| Compound | Space group | Case | Functional | Remark | Volume [Å³/atom] | measured |
|---|---|---|---|---|---|---|
| Y2SiWO8 | I-4, #82 | - | MACE-MPA-0 (machine-learned potential) | - | 12.1 | - |
| GaAu2Co2Sb | P-6m2, #187 | - | MACE-MPA-0 (machine-learned potential) | - | 15.7 | - |
| ordered In0.5Al0.5As | P3m1, #156 | - | GFN1-xTB (tight binding) | - | 24.4 | - |
| Al5Rh4Ta | P4/mmm, #123 | - | PBEsol | - | 13.8 | - |
| Hf4TiC5 | R-3m | - | PET-OMat-S (machine-learned potential) | - | 12.1 | - |
| NiTi4Hf2Sb | Pm, #6 | - | CHGNet 0.3.0 (machine-learned potential) | - | 18.1 | - |
| silicon carbide (SiC) | P3m1, #156 | uniaxial strain ε = +2% along [1-100] | PBEsol | - | 10.5 | unstrained SiC (R3m): volume 10.35 Å³/atom (diffraction) |
| Sn3Si2GeN8 | Cm, #8 | - | PBEsol | - | 11.0 | - |
| AlIn6As7 | R3m, #160 | - | r2SCAN | - | 27.7 | - |
| mercurous fluoride (HgF) | I4/mmm, #139 | under 1 GPa pressure | vdW-DF-cx | - | 17.4 | HgF (I4/mmm) at ambient pressure: volume 18.25 Å³/atom (diffraction) |
| Sc2Mn3Ga | R-3m | at 5 GPa | r2SCAN | - | 13.9 | - |
| NiLaO6Br | P312, #149 | moments aligned in the same direction | r2SCAN | - | 12.7 | - |
| Sn4TlCa | Immm, #71 | - | PBEsol | - | 26.7 | - |
| CdFe2Mn | P4/mmm, #123 | - | r2SCAN | - | 14.7 | - |
| Al2CoIr2FeMn2 | P-4m2, #115 | - | r2SCAN | doubtful | 13.2 | - |
| Rh2Cu2WTi | Imm2, #44 | - | PET-OMat-S (machine-learned potential) | - | 14.2 | - |